First-principles data

1. zinc-blende ZnS (space group F-43m), +3% biaxial strain in the (001) plane, other dimensions held: PBE+D3 (remark: without LO-TO splitting) top optical phonon 256 cm-1; vs experiment: unstrained ZnS (F-43m): highest zone-centre phonon = 276.9 cm⁻¹ (inelastic neutron scattering at room temperature)
2. MoW2Si6 (space group C222), biaxially strained by +2% in the (001) plane: PET-OMAD-S (machine-learned potential) (remark: without LO-TO splitting) top optical phonon 414 cm-1
3. SnSi3 (space group Fmm2), under +3.6% shear between [100] and [001]: DFT (LDA) (remark: without LO-TO splitting) top optical phonon 482 cm-1
4. delafossite AgInO2 (space group R-3m), -3.6% biaxial strain in the (10-10) plane: PET-OMAD-S (machine-learned potential) (remark: without LO-TO splitting) top optical phonon 653 cm-1; vs experiment: unstrained AgInO2 (3-layer polytype, R-3m): highest zone-centre phonon = 614 cm⁻¹ (powder, Raman)